- Cu2ZnB2S5 [P1, No. 1]: the RPA on the volume (on PBEsol's orbitals) RPA equilibrium volume 15.18 A^3/atom
- Mg<sub>3</sub>PoSe<sub>2</sub> [Cc, No. 9]: the RPA on the volume (on PBEsol's orbitals) RPA equilibrium volume 28.88 A^3/atom
- Li<sub>3</sub>RhO<sub>3</sub> [P1, No. 1]: the RPA on the volume (on PBEsol's orbitals) RPA equilibrium volume 8.89 A^3/atom
- Cs<sub>2</sub>NaYCl<sub>6</sub> [Fm-3m, No. 225]: the RPA on the volume (on PBEsol's orbitals) RPA equilibrium volume 30.45 A^3/atom [experiment: volume = 30.97 Å³/atom (diffraction)]
- CaMg5N4 [P-3m1]: the RPA on the volume (on PBEsol's orbitals) RPA equilibrium volume 12.33 A^3/atom
- Na<sub>2</sub>Nb<sub>4</sub>O<sub>11</sub> [P1, No. 1]: the RPA on the volume (on PBEsol's orbitals) RPA equilibrium volume 12.28 A^3/atom [experiment: Na2Nb4O11 (C2/c): volume = 12.01 Å³/atom (diffraction)]
- Na<sub>3</sub>MgNbO<sub>5</sub> [P-1, No. 2]: the RPA on the volume (on PBEsol's orbitals) RPA equilibrium volume 11.42 A^3/atom
- NaLi<sub>2</sub>AgSe<sub>2</sub> [Ibam, No. 72]: the RPA on the volume (on PBEsol's orbitals) RPA equilibrium volume 21.40 A^3/atom
- Cs<sub>2</sub>KScBr<sub>6</sub> [Fm-3m, No. 225]: the RPA on the volume (on PBEsol's orbitals) RPA equilibrium volume 36.89 A^3/atom
- Ra<sub>2</sub>BiI [R-3m, No. 166]: the RPA on the volume (on PBEsol's orbitals) RPA equilibrium volume 49.51 A^3/atom
- RaAl2Te4 [P4/nbm]: the RPA on the volume (on PBEsol's orbitals) RPA equilibrium volume 36.30 A^3/atom
- ordered Rb<sub>0.5</sub>K<sub>0.5</sub>I [R-3m, No. 166]: the RPA on the volume (on PBEsol's orbitals) RPA equilibrium volume 45.99 A^3/atom
- SrHgCdF6 [P-6]: the RPA on the volume (on PBEsol's orbitals) RPA equilibrium volume 12.92 A^3/atom
- Na<sub>4</sub>SiO<sub>4</sub> [P-1, No. 2]: the RPA on the volume (on PBEsol's orbitals) RPA equilibrium volume 12.78 A^3/atom [experiment: volume = 12.71 Å³/atom (diffraction)]
- orthorhombic PbF<sub>2</sub>: the RPA on the volume (on PBEsol's orbitals) RPA equilibrium volume 15.91 A^3/atom [experiment: volume = 16.01 Å³/atom (diffraction)]
- NaScTi<sub>2</sub>O<sub>6</sub> [R3, No. 146]: the RPA on the volume (on PBEsol's orbitals) RPA equilibrium volume 11.16 A^3/atom
- Na<sub>2</sub>ZnSiO<sub>4</sub> [Pc, No. 7]: the RPA on the volume (on PBEsol's orbitals) RPA equilibrium volume 12.63 A^3/atom [experiment: volume = 12.51 Å³/atom (diffraction)]
- Fr2PdBr4 [P4/mmm]: the RPA on the volume (on PBEsol's orbitals) RPA equilibrium volume 42.94 A^3/atom
- Li<sub>4</sub>SiO<sub>4</sub> [Cm, No. 8]: the RPA on the volume (on PBEsol's orbitals) RPA equilibrium volume 9.18 A^3/atom
- ordered K<sub>1.5</sub>Li<sub>1.5</sub>P [R-3m, No. 166]: the RPA on the volume (on PBEsol's orbitals) RPA equilibrium volume 26.22 A^3/atom
- ordered Cs<sub>0.5</sub>Rb<sub>0.5</sub>At [R-3m, No. 166]: the RPA on the volume (on PBEsol's orbitals) RPA equilibrium volume 56.09 A^3/atom
- Rb<sub>2</sub>SiAs<sub>2</sub> [Ibam, No. 72]: the RPA on the volume (on PBEsol's orbitals) RPA equilibrium volume 31.97 A^3/atom
- RbLaO<sub>2</sub> [R-3m, No. 166]: the RPA on the volume (on PBEsol's orbitals) RPA equilibrium volume 19.66 A^3/atom [experiment: volume = 19.82 Å³/atom (diffraction)]
- Fr4SnPo2Se [Cm]: the RPA on the volume (on PBEsol's orbitals) RPA equilibrium volume 53.37 A^3/atom